Simulation summary

HfOS (space group P2₁3, No. 198) was studied in DFT-r2SCAN, where its electronic permittivity by r2SCAN equals 6.55.

Measurements on Si (Fd-3m) find an electronic permittivity of 12. open-framework Si (Si24) (space group Cmcm) was studied in DFT-r2SCAN, where its electronic permittivity by r2SCAN equals 11.38.

Within DFT-r2SCAN, KTlSe (space group Pbcm) is found to have an electronic permittivity by r2SCAN of 7.08.

Within DFT-r2SCAN, K₂NaSbSeS₃ (space group P2₁, No. 4) is found to have an electronic permittivity by r2SCAN of 4.12.